Computed values

LiZnSb (space group Cmc2₁, orthorhombic) / PBE+D3(BJ) / calculated widest gap near the Fermi level 0.404 eV / calculated gap between filled and empty levels 0.404 eV
Al₂GaN₃ (space group I4/mmm, tetragonal) / RPBE / calculated widest gap near the Fermi level 2.735 eV / calculated gap between filled and empty levels 2.735 eV; vs experimental value: Al2GaN3 (alloy, P63mc): band gap 4.87 eV (film, optical transmittance and reflectance)
Pb2SSe (space group P4/mmm) / BLYP / calculated widest gap near the Fermi level 0.656 eV / calculated gap between filled and empty levels 0.656 eV; vs experimental value: PbS0.5Se0.5 (alloy, Fm-3m): band gap 0.33 eV (300 K)
brookite TiO2 (space group Pbca), Sb substituting for Ti, 1 in 16 / HSE06 / calculated widest gap near the Fermi level 3.525 eV / calculated gap between filled and empty levels 0.105 eV / largest spin moment on one atom 0.121 μB; vs experimental value: undoped TiO2 (brookite, Pbca): band gap 3.2 eV (direct)